Simulation summary

At the PET-OMAD-S (machine-learned potential) level, GaInO3 [No. 12] (2 GPa) shows a cell volume per atom of 11.4 Å3/atom. When GaInO3 (P63/mmc) at ambient pressure is measured, the volume is 11.42 Å³/atom (diffraction).
According to DFT-r2SCAN, InCu7O4 [No. 10] has a cell volume per atom of 14.2 Å3/atom.
According to DFT-PBE, LaScO3 [No. 156] has a cell volume per atom of 14.2 Å3/atom. In experiments on LaScO3 (Pnma), the volume is 13.31 Å³/atom (diffraction).
At the r2SCAN+D3(BJ) level, TeI [No. 41] shows a cell volume per atom of 38.2 Å3/atom. In the lab, TeI (P-1) shows a volume of 38.41 Å³/atom (diffraction).
According to EAM (force field), TiMo2Ni9 [No. 160] (uniaxial strain ∥ [0001]: +0.5%) has a cell volume per atom of 12.0 Å3/atom.
According to DFT-PBE, Ti3MoSi4 [No. 6] has a cell volume per atom of 14.7 Å3/atom.
According to DFT-PBEsol, Ni2CuSn [No. 160] ((0001) in-plane biaxial strain of -2%) has a cell volume per atom of 12.6 Å3/atom. When unstrained Ni2CuSn (Fm-3m) is measured, the volume is 13.05 Å³/atom (diffraction).
According to PET-OMAD-S (machine-learned potential), Ti2CdPb [No. 74] has a cell volume per atom of 18.9 Å3/atom.
At the DFT-r2SCAN level, CrMoO6 [No. 74] (4.5 GPa) shows a cell volume per atom of 13.0 Å3/atom.
At the GFN1-xTB (tight binding) level, SiGe [No. 156] (uniaxial strain ∥ [0001]: -0.75%) shows a cell volume per atom of 23.0 Å3/atom.
According to DFT-PBEsol, LuAlO3 [No. 194] has a cell volume per atom of 11.3 Å3/atom.
According to DFT-PBEsol, Ga5AlAs6 [No. 156] has a cell volume per atom of 22.7 Å3/atom.
At the DFT-PBE level, Os6Al2C [No. 123] shows a cell volume per atom of 13.7 Å3/atom.
At the DFT (LDA) level, Cd2GeZnS4 [Amm2] (at 6 GPa) (remark: doubtful) shows a cell volume per atom of 17.3 Å3/atom.
According to DFT-PBEsol, RbLaSn2O6 [P4/mmm] (-0.75% biaxial strain in the (100) plane) has a cell volume per atom of 13.4 Å3/atom.
At the AM05 level, BaAlSi [No. 187] ((0001) in-plane biaxial strain of -1.5%) shows a cell volume per atom of 26.4 Å3/atom.
According to DFT-r2SCAN, CaGeO3 perovskite [No. 62] has a cell volume per atom of 10.4 Å3/atom. In experiments on it, the volume is 10.32 Å³/atom (diffraction).
At the r2SCAN+rVV10 level, GeF2 [No. 19] (remark: doubtful: two programs disagree under rev-vdW-DF2) shows a cell volume per atom of 14.9 Å3/atom. In experiments on it, the volume is 16.73 Å³/atom (diffraction).
At the PET-OMat-S (machine-learned potential) level, Sr2AlNbO6 [No. 123] shows a cell volume per atom of 12.5 Å3/atom.
According to PET-OMat-S (machine-learned potential), zinc-blende ScN [F-43m] has a cell volume per atom of 14.7 Å3/atom. Experimentally, ScN (Fm-3m) has a volume of 10.94 Å³/atom (diffraction).
According to DFT-r2SCAN, Ag3IBr2 [P-3m1] has a cell volume per atom of 25.7 Å3/atom.
According to DFT-PBE, AlNb2AsS4 [No. 164] has a cell volume per atom of 18.8 Å3/atom.
According to PET-OMat-S+D3(BJ) (machine-learned potential), tsumoite (BiTe) ((0001) in-plane biaxial strain of +2.4%) has a cell volume per atom of 34.4 Å3/atom. Measurements on unstrained BiTe (P-3m1) find a volume of 33.89 Å³/atom (diffraction).
According to SevenNet-l3i5 (machine-learned potential), B2 MnZn [Pm-3m] has a cell volume per atom of 13.5 Å3/atom. As measured, it has a volume of 14.47 Å³/atom (diffraction).
At the MACE-MPA-0 (machine-learned potential) level, Cd2AsI [No. 187] (0.5 GPa) shows a cell volume per atom of 28.2 Å3/atom.
According to PET-MAD-S 1.6 (machine-learned potential), Pt2Mo-type MoNi2 ((001) in-plane biaxial strain of +2%) has a cell volume per atom of 12.4 Å3/atom.
At the DFT-PBEsol level, AgCu3Ni2Sn2 [No. 25] (uniaxial strain ∥ [100]: +0.75%) shows a cell volume per atom of 14.1 Å3/atom.
At the DFT-PBEsol level, MoWCO [No. 156] shows a cell volume per atom of 11.9 Å3/atom.
According to PBEsol+U+D3, AuAlO2 [R-3m] has a cell volume per atom of 11.0 Å3/atom.
At the DFT-PBE level, AlSc2N3 [No. 164] shows a cell volume per atom of 10.5 Å3/atom.
According to rigid-ion Morse (force field), Mg3Zn5O8 [No. 8] has a cell volume per atom of 11.8 Å3/atom.
At the PET-OMat-S (machine-learned potential) level, PdNi2 [No. 164] shows a cell volume per atom of 12.5 Å3/atom.